Calculated properties

formula & symmetry & case & theory & remark & result & experimental value \\
\hline
PdAuCuSn2 & P3m1 & - & MACE-MPA-0 (machine-learned potential) & without LO-TO splitting & highest phonon wavenumber at q = 0 (without LO–TO splitting) 177 cm-1 & - \\
CsB2TaO6 & Pmn21 & - & HSE06 & - & cell parameter a 7.590 Å; cell parameter along the b axis 3.926 Å; lattice constant c 9.835 Å & a = 7.548, b = 3.906, c = 9.771 Å (diffraction, on the paper's own axes) \\
RhAuIn4 & P4/mmm & - & BLYP & doubtful: it includes the strain energy of another functional's geometry & enthalpy of formation -0.17 eV per atom & - \\
Ag2CrGaF8 & Cmmm & - & PET-OMat-S (machine-learned potential) & - & Voigt–Reuss–Hill shear modulus 10.34 GPa; Hill Young's modulus EH 28.89 GPa; Hill-averaged Poisson ratio 0.397; longitudinal sound speed in the polycrystalline material 3.675 km s⁻¹; shear sound speed (polycrystalline) 1.517 km s⁻¹; elastic Debye temperature θD 206.8 K & - \\
Ag3Cu4 & Cm & (010) surface, 4.1 Å film & r2SCAN & - & surface formation energy 1.37 J m⁻² & - \\
Ag3Cu & R-3m & (10-10) face, 8.1 Å thin film & vdW-DF3-opt2 & doubtful: it includes the strain energy of another functional's geometry & surface formation energy 1.17 J m⁻² & - \\
NiPd2Fe & P4/mmm & - & PBEsol & - & D(E) averaged from about 0.4 eV below to about 0.4 eV above EF 0.956 states/eV per atom; spin polarization P close to the Fermi level -60.28 %; maximum site-projected spin moment 3.206 μ_B & - \\
BaMo3Te3 & P63/m & - & PET-MAD-S 1.6 (machine-learned potential) & - & bulk modulus B 44 GPa & - \\
Ti2Sn3S6Se4 & P-1 & N substituting for S (next to 1 Ti), 1 in 12 & rVV10 & - & D(E) averaged from about 0.4 eV below to about 0.4 eV above EF 0.341 states/eV per atom & - \\
Hg2Zn7CdS4Se6 & Cm & - & HSE06 & - & calculated bandgap 1.69 eV & - \\
LaTeO4F & C2/m & (110) face, 11.8 Å thin film & HISS & - & calculated minimum direct band gap 6.167 eV & - \\
SrCuAsF & P4/nmm & (101) surface, 11.0 Å film & r2SCAN & - & mean nearest-neighbor separation 2.393 Å; geometric slab thickness excluding atomic radii 9.963 Å; shortest interatomic distance 2.340 Å & - \\
orthorhombic AgCNS & Pnnm & Se substituting for Ag, 1 in 8 & PBEsol & - & substitution energy 1.70 eV & - \\
NbRhAl2 & P4/mmm & (110) surface, 4.1 Å film & r2SCAN+D3(BJ)-ATM & - & vacuum work function 4.29 eV & - \\
Ga4VO8 & C2/m & Sn-on-Ga substitution (Sn_Ga) (4-fold site), sublattice concentration 1/8 & r2SCAN+rVV10 & - & substitution energy 2.42 eV & - \\
Mg2Pd2In3 & C2/m & (100) surface, 9.1 Å film & HSE06 & - & vacuum work function 3.92 eV & - \\
SrAgAl5Ga & P4mm & - & r2SCAN+SOC & - & enthalpy of formation -0.24 eV per atom & - \\
Na5HClF3 & Cm & - & PBEsol & - & enthalpy of formation -1.99 eV per atom & - \\
GeSi9C2 & Pmm2 & - & HSE06 & - & D(E) averaged from about 0.4 eV below to about 0.4 eV above EF 0.020 states/eV per atom & - \\
HfTa3Si2 & Fmm2 & (110) face, 4.4 Å thin film & r2SCAN+SOC & - & D(E) averaged from about 0.2 eV below to about 0.2 eV above EF 0.708 states/eV per atom & - \\
MgLa2CBi & P4/mmm & neutral Mg vacancy, 40-atom cell & AM05 & doubtful & D(E) averaged from about 0.4 eV below to about 0.4 eV above EF 0.417 states/eV per atom & - \\
Ti4Co7Ge6 & Im-3m & Sc-on-Ti substitution (ScTi), sublattice concentration 1/8 & r2SCAN & - & cell parameter a 7.612 Å; ⟨d⟩ from the doped site to its 12 NNs 2.750 Å; per-atom volume change ΔV/V0 0.851 % & - \\
Pd6Te5S & R32 & - & PET-OMAD-S (machine-learned potential) & - & bulk modulus B 115 GPa & - \\
La2WO6 & P21/c & Cl substituting for O (site 2 of 3), 8.33% Cl & HSE06 & - & calculated max. energy gap near EF 3.167 eV; calculated HOMO-LUMO gap 1.647 eV; total spin magnetic moment of the cell 1 μ_B & - \\